We ran PBEsol on GaB₂N₂P (No. 156) (on the lattice of AlB2N2P) and found that its computed energy band gap is 0.40 eV.
When RuAu (P-6m2) is calculated with PET-MAD-S 1.6 (machine-learned potential), the single-crystal elastic constant C44 is 57.63 GPa, the ν (Hill average) is 0.413, the longitudinal sound velocity v_l (polycrystalline) is 4.026 km/s, the polycrystalline transverse sound velocity is 1.548 km/s and the elastic-constant Debye temperature T_D is 210.1 K.
When RbLaS₂ (No. 166) is calculated with LAK, the V/N is 31.4 A^3/atom. Measurements on it find a volume of 30.54 Å³/atom (293 K, diffraction).
We ran PBE0@PBE on beta-cristobalite SiO2 (I-42d) and found that its computed energy band gap is 8.49 eV. Experimentally, SiO2 (phase not stated) has a band gap of 8.6 eV.
When KTaSe₃ (No. 221) is calculated with r2SCAN+rVV10, the ν (Hill average) is 0.288, the longitudinal sound velocity v_l (polycrystalline) is 4.617 km/s, the polycrystalline transverse sound velocity is 2.518 km/s and the elastic-constant Debye temperature T_D is 282.2 K.
We ran PBEsol on YAuGe (No. 186) (remark: doubtful) and found that its near-Fermi-level density of states (DOS, window half-width ≈ 0.2 eV) is 0.149 states/eV per atom.
We ran r2SCAN+D4 on MgBe₇ (No. 187) (remark: doubtful: it includes the strain energy of another functional's geometry) and found that its ΔE_f is 0.26 eV per atom.
When Ta3Ru2Ga (P4/mmm) is calculated with PBEsol, the V/N is 15.9 A^3/atom.
We ran CHGNet 0.3.0 (machine-learned potential) on AuIn₂ (No. 225) (-2% biaxial strain in the (001) plane) and found that its E_strain is 1.341 meV atom⁻¹ and its average in-plane stress (tensile positive) is -0.339 GPa.
We ran PBEsol on InCuS₂ (No. 156) (remark: without LO-TO splitting) and found that its ω_max(Γ) is 356 cm-1. As measured, InCuS2 (I-42d) has a highest zone-centre phonon of 328 cm⁻¹ (infrared spectroscopy).
We ran PW91 on hcp elemental cadmium and found that its near-Fermi-level density of states (DOS, window half-width ≈ 0.2 eV) is 0.307 states/eV per atom, its average Fermi velocity is 12.14 10⁵ m/s, its polarization-averaged intraband plasma energy is 8.186 eV, its ab-plane unscreened plasma frequency is 7.907 eV, its Drude plasma energy ħω_p along the c axis is 8.719 eV and its bulk resistivity × MFP, directional mean is 10.46 10⁻¹⁶ Ω m².
When NaCl-type lanthanum monoantimonide is calculated with PBEsol, the lattice parameter a is 6.453 angstrom, the mass per unit volume is 6.444 g/cc and the mean nearest-neighbor separation is 3.226 angstrom. In experiments on LaSb (Fm-3m), a = 6.488 Å (NaCl type).
We ran GW (G0W0 from PBE) on hexagonal trisodium phosphide and found that its computed energy band gap is 1.01 eV.
We ran SCAN on LaMg₂ (No. 227) and found that its V/N is 27.9 A^3/atom. Experiment gives LaMg2 (Fd-3m) a volume of 28.14 Å³/atom (diffraction).
When ordered PbMo₀.₅W₀.₅O₄ (No. 82) is calculated with vdW-DF2, the ΔE_f is -2.26 eV per atom.
When c-boron monophosphide (+1.2% uniaxial strain along [111]) is calculated with GFN1-xTB (tight binding), the E_strain is 1.901 meV atom⁻¹ and the uniaxial normal stress (compression negative) is 4.207 GPa.